DFT results

wurtzite cadmium telluride (P63mc), (10-10) slab, 16.2 Å film by PBEsol -> calculated minimum direct energy gap 1.000 eV; vs measured: CdTe (P63mc): band gap = 1.47 eV (film, UV-Vis absorption)
Na2Te, (110) film, about 8 Å thick by HSE06@PBE -> calculated minimum direct energy gap 2.730 eV
BP (boron phosphide) (P63/mmc), 2D form, 1 layer by HSE06 -> calculated minimum direct energy gap 1.379 eV; vs measured: BP (F-43m): smallest direct gap = 4.25 eV (film, photo- and electroreflectance)
Ge (germanium) (P43212), (001) slab, 5.4 Å film, hydrogen-capped by HSE06 -> calculated minimum direct energy gap 2.618 eV